[GFN1-xTB (tight binding)] silicon (Si): V/N = 22.0 Å³ per atom; vs experiment: volume = 20.02 Å³/atom (298 K, diffraction)
[PET-MAD-S 1.6 (machine-learned potential)] PbSnSTe (space group C2/m), -0.5% uniaxial strain along [010]: V/N = 29.6 Å³ per atom
[revPBE] B1 tantalum carbide: V/N = 11.4 Å³ per atom; vs experiment: volume = 11.04 Å³/atom (diffraction)
[PBE+U] Sr2NiSn2O7 (space group P-421m): V/N = 16.8 Å³ per atom
[PET-MAD-S 1.6 (machine-learned potential)] Sr3HfTi2O9 (space group Cmmm), at 2 GPa: V/N = 12.5 Å³ per atom
[PBEsol] lanthanum scandate (LaScO3) (space group I4/mcm), P = 10 GPa: V/N = 12.3 Å³ per atom; vs experiment: LaScO3 (Pnma) at ambient pressure: volume = 13.31 Å³/atom (diffraction)
[LDA] molybdenum (Mo): V/N = 15.1 Å³ per atom; vs experiment: volume = 15.58 Å³/atom (diffraction)
[PET-OMat-S (machine-learned potential)] InGaS3 (space group C2/m), under biaxial strain of -1% in the (100) plane: V/N = 22.9 Å³ per atom